First-principles data

Task: estimate the DFT-HSE06 result for Ca4Ni4Al (space group C2/m) (-0.75% biaxial strain in the (010) plane).
Answer: calculated band gap 0.0 eV

Task: estimate the r²SCAN+D4 result for C<sub>2</sub>H<sub>8</sub>ClN (space group C2/m).
Answer: mean electron mass 1.02 m_e

Q: What does DFT-PBEsol give for RhIrAl (space group Fmmm)?
A: The density is 11.93 g/cm³, the mean distance to the nearest neighbour is 2.468 Å, the lattice constant a is 5.245 Å, the lattice constant b is 7.193 Å, the lattice constant c is 9.504 Å and the mean distance from the Ir site to its 9 nearest neighbours is 2.695 Å.

Q: What does HSEsol give for TaNb<sub>2</sub>MoC<sub>4</sub> (space group Cm)?
A: The calculated band gap is 0.0 eV.

Q: What does DFT-PBEsol give for Mg<sub>8</sub>Ag<sub>6</sub>AlIn (space group I4/mmm)?
A: The energy of formation is -0.2 eV/atom.

Task: estimate the r²SCAN+rVV10 result for chlorine (space group Pbca) (remark: doubtful: it relaxed to a cell whose proportions differ from the given one's by over 8%).
Answer: mean electron mass 1.84 m_e

Task: estimate the DFT-PBEsol result for ScIrCoSi (space group F-43m).
Answer: volume 13 Å³/atom

Task: estimate the DFT-PBEsol result for ULi2Se3 (space group No. 12).
Answer: shear modulus (Hill average) 22.00 GPa, Young's modulus (Hill average) 55.43 GPa, largest spin moment on one atom 1.864 μB, Poisson's ratio (Hill average) 0.260, longitudinal speed of sound in a polycrystal 3.280 km/s and transverse speed of sound in a polycrystal 1.869 km/s

Q: What does optB88-vdW give for orthorhombic MnCoSi (space group Pnma) (+3% biaxial strain in the (001) plane, other dimensions held)?
A: The density of states within about 0.4 eV of the Fermi level is 0.657 states/eV per atom, the spin polarisation near the Fermi level is -26.05 % and the largest spin moment on one atom is 3.026 μB.
Measurements on unstrained MnCoSi (Pnma) find an ordered moment of 2.2 μB (powder, for Mn, neutron diffraction).

Q: What does SOGGA give for SrMoNO<sub>2</sub> (space group P4/mmm)?
A: The volume is 12 Å³/atom.

Task: estimate the DFT-PBEsol result for PbCrF<sub>4</sub> (space group C2/m).
Answer: energy of formation -2.2 eV/atom

Task: estimate the DFT-r2SCAN result for SnPbGe2 (space group Cc).
Answer: energy of formation 0.2 eV/atom